Calculated properties

1. MgSnP, (10-11) film, about 8 Å thick (on the ordered crystal's own axes): LDA calculated band gap 0.0 eV
2. (100)-oriented Sr2ZnSb2 surface (Cmc21), slab thickness = 9.2 Å: PBEsol calculated band gap 0.7 eV
3. (11-20)-oriented Pb2SnSeTe2 surface (P3m1), slab thickness = 8.9 Å: HISS+SOC calculated band gap 1.1 eV
4. (010)-oriented Sr2ZnNAs surface (P21/m), slab thickness = 4.0 Å: PBEsol calculated band gap 0.9 eV
5. SrCaZnAs2 (Cmc21), (110) surface, 8.2 Å film: r2SCAN calculated band gap 1.5 eV
6. pyrite-type FeTe2 (Pa-3), (001) surface, 15.4 Å film: HISS calculated band gap 1.5 eV; vs expt.: bulk FeTe2 (Pnnm): band gap = 0.35 eV (electrical transport)
7. (100)-oriented MgCdZn3Te5 surface (Imm2), slab thickness = 6.6 Å: r2SCAN calculated band gap 1.9 eV
8. (10-10)-oriented Sr2Pt3Zn6 surface (P-62m), slab thickness = 6.7 Å: PBEsol calculated band gap 0.0 eV
9. Sc3CoRh2Pt6 (C2/m): HSE06 calculated band gap 0.0 eV
10. SrPd5Bi2, (001) film, about 12 Å thick (on the ordered crystal's own axes), with As for the outermost Bi: SCAN+rVV10 calculated band gap 0.0 eV
11. (100)-oriented layered perovskite NaLaTiO4 surface, slab thickness = 3.7 Å: r2SCAN+D3(BJ) calculated band gap 4.0 eV
12. ScZr3Cu4 (P4/mmm): LDA (VWN) calculated band gap 0.0 eV
13. GaAl2As3 (P63mc): HSE06 calculated band gap 1.9 eV
14. 4H-ZnS: PBEsol calculated band gap 2.1 eV; vs expt.: band gap = 3.85 eV (4H)
15. (001)-oriented SnGe2 surface (I41/amd), H-terminated 4.5 Å slab: LDA calculated band gap 2.5 eV
16. (001)-oriented MgV5Ru6 surface (Immm), slab thickness = 18.9 Å: HSE12s calculated band gap 0.0 eV